First-principles data

At the LDA+U level, Ba3CoN2O (space group P4/mmm) shows a magnetic moment of 0.42 μB/atom.
According to TPSS, MnCo2Al (space group Fm-3m) has a magnetic moment of 1.00 μB/atom. Experiment gives MnCo2Al (Fm-3m) a saturation moment per atom of 1 μB.
According to optB88-vdW+SOC, HfMnRu2 (space group P4/mmm) (on the lattice of NbMnRu2) has a magnetic moment of 0.83 μB/atom.
At the r2SCAN meta-GGA level, Fe3Ir (space group Pm-3n) shows a magnetic moment of 2.32 μB/atom.
According to HSE06 hybrid DFT, MnRuSn4 (space group I422) has a magnetic moment of 0.63 μB/atom.
According to r2SCAN meta-GGA, D03 Fe3Ge (+2.4% uniaxial strain along [111], other dimensions held) has a magnetic moment of 1.83 μB/atom. In experiments on unstrained Fe3Ge (Fm-3m), the saturation moment per atom is 1.323 μB (saturation magnetisation).
According to r²SCAN+D3(BJ), MgVI4 (space group R-3m) (+3.6% uniaxial strain along [11-20]) has a magnetic moment of 0.50 μB/atom.
At the vdW-DF-C09 level, Sr3Fe2O5 (space group Immm) (at 4 GPa) shows a magnetic moment of 0.59 μB/atom.
According to r2SCAN meta-GGA, Ti5Ag3 (space group P-4m2) has a magnetic moment of 0.38 μB/atom.
According to HISS, FePtNi10 (space group C2/m) has a magnetic moment of 1.04 μB/atom.
According to HISS, Ba3Eu3Ca2Mg4 (space group I4/mmm) (remark: not the ground state) has a magnetic moment of 1.93 μB/atom.
According to DFT (PBEsol), ScPdNiGa (space group F-43m) (on the lattice of TiPdNiGa) has a magnetic moment of 0.00 μB/atom.